First-principles data

At the DFT (r2SCAN) level, orthorhombic Ag$_{2}$PdO$_{3}$ (space group Imma) shows an energy of formation of -0.12 eV/atom.
According to DFT (r2SCAN), ScGaTeO6 (space group P42nm) has a shear modulus of 101 GPa and a Young's modulus of 259 GPa.
According to r2SCAN+rVV10, K8Ag4InAl3As8 (space group P222) has a bulk modulus of 34 GPa.
According to DFT (r2SCAN), tetragonal germanium disulfide (space group I$\bar{4}$2d) has a density of 3.13 g/cm³, an energy above competing phases of 7 meV/atom and a cohesive energy of 3.66 eV/atom. Experiment gives GeS2 (orthorhombic, Fdd2) a density of 3.01 g/cm³ (298 K). Experiment gives GeS2 (phase not stated) a cohesive energy of 3.63 eV per atom (heats of formation).
According to r2SCAN+rVV10, sulvanite-type copper vanadium telluride has a density of 6.25 g/cm³, an energy above competing phases of -26 meV/atom and a cohesive energy of 3.69 eV/atom.
At the r2SCAN+U level, the (0001) face of hexagonal Mg$_{4}$VO$_{5}$ (space group P6$_{3}$/mmc) shows a surface energy of 2.40 J/m2.
At the Boltzmann equation in r2SCAN+rVV10 level, monoclinic Cd$_{3}$Se$_{2}$S (space group Cc) shows a ratio of the best direction's lattice thermal conductivity to the worst's at 300 K by the Boltzmann equation in r2SCAN of 1.20, a lattice thermal conductivity in its worst direction at 300 K by the Boltzmann equation in r2SCAN of 4.40 W/(m K), a mean width of the phonons, as a share of their frequency, at 300 K by the Boltzmann equation in r2SCAN of 2.29 % and a mean lattice thermal conductivity at 300 K by the Boltzmann equation in r2SCAN of 4.91 W/(m K).
At the r2SCAN+rVV10 level, Li2ZnSiS4 (space group Pc) (no spin) shows a density of 2.55 g/cm³ and a cohesive energy of 3.92 eV/atom.
At the r2SCAN+rVV10 level, the (010) face of monoclinic ordered Cd$_{2}$In$_{0.5}$Ga$_{0.5}$AsS$_{2}$ (space group Cm) shows a surface energy of 0.57 J/m2.
According to DFT (r2SCAN), orthorhombic Cs$_{2}$ZnSn (space group Cmcm) (temperature: 300) has a lattice thermal conductivity in its best direction at 300 K by the Boltzmann equation in r2SCAN of 0.57 W/(m K), a mean lattice thermal conductivity with one isotope of each element at 300 K by the Boltzmann equation in r2SCAN of 0.52 W/(m K), a share of the heat-carrying phonons' scattering that is by four-phonon collisions at 300 K by the Boltzmann equation in r2SCAN of 17.0 %, a free path beyond which half of the heat is carried at 300 K by the Boltzmann equation in r2SCAN of 6.0 nm, a lattice thermal conductivity along a at 300 K by the Boltzmann equation in r2SCAN of 0.55 W/(m K) and a lattice thermal conductivity along b at 300 K by the Boltzmann equation in r2SCAN of 0.43 W/(m K).
At the hybrid DFT (HSE06) level, orthorhombic copper germanate (space group Pmma) shows a calculated band gap of 4.18 eV. In the lab, it shows an optical gap of 3.5 eV (roughly, at an unstated temperature, from the absorption edge).
At the r2SCANh level, LiGaAs4 (space group P41) shows an energy of formation of -0.31 eV/atom.
According to hybrid DFT (HSE06), MgGaSiAs3 (space group Cc) has a calculated least direct gap of 1.82 eV.
At the r2SCAN+U level, cubic Ba$_{2}$YFeO$_{6}$ (space group Fm$\bar{3}$m) shows a net moment of 0.00 μB/atom.
According to DFT (r2SCAN), triclinic Tm$_{11}$S$_{14}$ (space group P$\bar{1}$) has a density of 6.90 g/cm³, an energy above competing phases of -2 meV/atom and a states at Fermi level of 0.29 per eV per atom.
According to r2SCAN+rVV10, rhombohedral TlSbSiO$_{5}$ (space group R$\bar{3}$) has a shear modulus of 28 GPa and a Young's modulus of 69 GPa.
According to DFT (PBEsol), orthorhombic Mg$_{5}$Al$_{6}$O$_{14}$ (space group Pmma) has a density of 3.54 g/cm³ and an energy above competing phases of 53 meV/atom.
According to r2SCAN+rVV10, cubic silver oxide has a net moment of 0.00 μB/atom.
According to DFT (r2SCAN), AcSb (space group Fm-3m) has a net moment of 0.00 μB/atom.
At the r2SCAN+rVV10 level, Bi3SbS6 (space group R3) shows a density of 5.74 g/cm³, an energy above competing phases of 79 meV/atom and a cohesive energy of 3.23 eV/atom.
At the DFT (r2SCAN) level, cubic NbMnFeCo (space group F$\bar{4}$3m) shows a net moment of 1.28 μB/atom.
According to DFT (r2SCAN), ZnHf2Zr3Ta2O16 (space group P1) has a net moment of 0.00 μB/atom.
According to DFT (r2SCAN), trigonal Sc$_{4}$TiTaMo$_{4}$C$_{10}$ (space group P$\bar{3}$m1) has a bulk modulus of 257 GPa.
According to hybrid DFT (HSE06), NdDyBiO4I (space group P4mm) (remark: 4f levels left out) has a calculated band gap of 3.12 eV.